We ran GGA-PBEsol on tetragonal WPd$_3$Cu$_2$ [P4/mmm] (+1% biaxial strain in the (001) plane) and found that its volume is 13.7 Å³/atom.

When monoclinic VI$_3$ [C2/m] is calculated with rVV10, the volume is 34.6 Å³/atom.

We ran GGA-PBEsol on orthorhombic Nb$_4$RhCu [Cmmm] and found that its volume is 16.1 Å³/atom.

We ran rev-vdW-DF2 on Hf2Sn3S2Se8 [P3m1] (+1.5% biaxial strain in the (0001) plane) and found that its volume is 25.6 Å³/atom.

When rhombohedral SrY$_4$S$_5$ [R$\bar{3}$m] is calculated with r2SCAN meta-GGA, the volume is 22.1 Å³/atom.

When orthorhombic Nb$_2$O$_5$ [Pmma] (-2% biaxial strain in the (001) plane) is calculated with MACE-MPA-0 (machine-learned potential), the volume is 12.8 Å³/atom. In experiments on unstrained Nb2O5 (C2/c), the volume is 11.91 Å³/atom (diffraction).

We ran GGA-PBEsol on monoclinic WNb$_4$ [C2/m] and found that its volume is 17.0 Å³/atom.

When monoclinic Co$_2$P$_2$O$_7$ [P2$_1$/c] is calculated with GGA-PBEsol, the volume is 10.6 Å³/atom. Experiment gives Co2P2O7 (P21/c) a volume of 10.72 Å³/atom (293 K, diffraction).

When tetragonal SiS$_2$ [I4/mcm] is calculated with MACE-MPA-0+D3(BJ) (machine-learned potential), the volume is 25.1 Å³/atom. In the lab, SiS2 (I-42d) shows a volume of 21.34 Å³/atom (diffraction).

We ran HSE06 hybrid DFT on monoclinic Cs$_2$Hg$_2$Te$_3$ [C2/m] and found that its volume is 43.5 Å³/atom.

When tetragonal TaNi$_4$Al$_5$ [P4/mmm] is calculated with GGA-PBEsol, the volume is 12.6 Å³/atom.

When triclinic GaSeTe [P1] is calculated with HISS, the volume is 27.9 Å³/atom.

When Pt2Co5Cu [Cmmm] is calculated with PET-OMat-S (machine-learned potential), the volume is 12.3 Å³/atom.

We ran PET-MAD-S 1.6 (machine-learned potential) on orthorhombic Mg$_2$GaSbN$_4$ [Pmn2$_1$] and found that its volume is 12.9 Å³/atom.

When Xe [P63/mmc] (at 4 GPa) is calculated with rVV10, the volume is 41.3 Å³/atom.

When monoclinic NaMg$_2$AlSeS$_3$ [Cm] (+2% biaxial strain in the (010) plane) is calculated with r2SCAN meta-GGA, the volume is 23.9 Å³/atom.

When hexagonal Co$_2$Sn$_3$ [P6$_3$/mmc] is calculated with PET-OMat-S (machine-learned potential), the volume is 18.9 Å³/atom.

We ran vdW-DF-C09 on 2H-CuAlO$_2$ [P6$_3$/mmc] (+2.4% uniaxial strain along [11-20]) and found that its volume is 10.1 Å³/atom. When unstrained CuAlO2 (P63/mmc) is measured, the volume is 9.99 Å³/atom (diffraction).

We ran EAM (force field) on rhombohedral Zr$_6$Mo [R$\bar{3}$] and found that its volume is 21.7 Å³/atom.

We ran PET-OMAD-S (machine-learned potential) on tetragonal AuAlGeSe$_4$ [I$\bar{4}$] and found that its volume is 24.0 Å³/atom.

When trigonal AgAuNiSn [P3m1] is calculated with DFT-LDA (remark: doubtful: it relaxed to a cell whose proportions differ from the given one's by over 8%), the volume is 16.6 Å³/atom.

We ran DFT-LDA on tetragonal AuSe [I4/m] and found that its volume is 22.6 Å³/atom. As measured, AuSe (C2/m) has a volume of 23.02 Å³/atom (diffraction).

When trigonal CuZnAlO$_3$ [P3m1] is calculated with r2SCAN+D3(BJ), the volume is 9.5 Å³/atom.

We ran r2SCAN meta-GGA on orthorhombic W$_5$V$_3$ [Cmmm] and found that its volume is 14.9 Å³/atom.